At the hybrid DFT (HSE06) level, Ba2STe [R3m] shows an enthalpy of formation of -1.87 eV per atom.
At the hybrid DFT (HSE06) level, W2Ru5Ir [Amm2, no. 38] shows a calculated energy gap of 0.00 eV.
At the DFT (r2SCAN) level, Ag4CuAl5 [P-6m2, no. 187] shows a lattice parameter a of 2.901 Å, a lattice parameter c of 21.67 Å, a theoretical density of 6.623 g/cc and a mean distance to the closest neighbouring atom of 2.715 Å.
According to DFT (LDA), Ir3Ga2Al [P4/mmm, no. 123] (-0.75% isotropic strain within the (001) plane) has an energy difference ΔE with respect to the unstrained lattice of 1.510 meV/atom and an average in-plane normal stress (+ tensile, − compressive) of -1.029 GPa.
According to DFT (r2SCAN), TaRuCo [P63/mmc, no. 194] (-3% [0001] uniaxial strain) has a lowest Γ-point phonon frequency excluding acoustic modes (imaginary reported as negative) of 86.97 cm^-1.
According to DFT (r2SCAN), Ag2MnSnSe4 [I-42m] has a maximum atom-resolved spin moment of 4.431 μB.
According to DFT (PBEsol), Sc3Pd2Ni [P4/mmm, no. 123] (-1% [110] uniaxial strain) has a volume per atom of 16.6 Å^3/atom.
According to DFT (r2SCAN), anatase TiO2 [I41/amd] (-2% biaxial strain in the (100) plane) has a lowest Γ-point phonon frequency excluding acoustic modes (imaginary reported as negative) of 132.5 cm^-1, a lattice thermal conductivity at 300 K, averaged over x, y and z of 12.53 W/(m K), a basal-plane (⊥ c) lattice thermal conductivity at T = 300 K of 15.29 W/(m K), a lattice contribution to the c-axis thermal conductivity at 300 K of 7.012 W/(m K) and an average lattice thermal conductivity of the isotopically pure crystal at 300 K of 12.58 W/(m K). In the lab, TiO2 (I41/amd) shows a thermal conductivity of 13.9 W/(m K) (film, 345 nm, in the basal plane, 295 K, beam-offset time-domain thermoreflectance) and a thermal conductivity of 4.3 W/(m K) (film, 345 nm, along c, 295 K, time-domain thermoreflectance). In the lab, TiO2 (anatase, I41/amd) shows a thermal conductivity of 5.7 W/(m K) (300 nm polycrystalline sputtered film, through-thickness, electrical conductivity below 3 S/m, pulsed light heating thermoreflectance).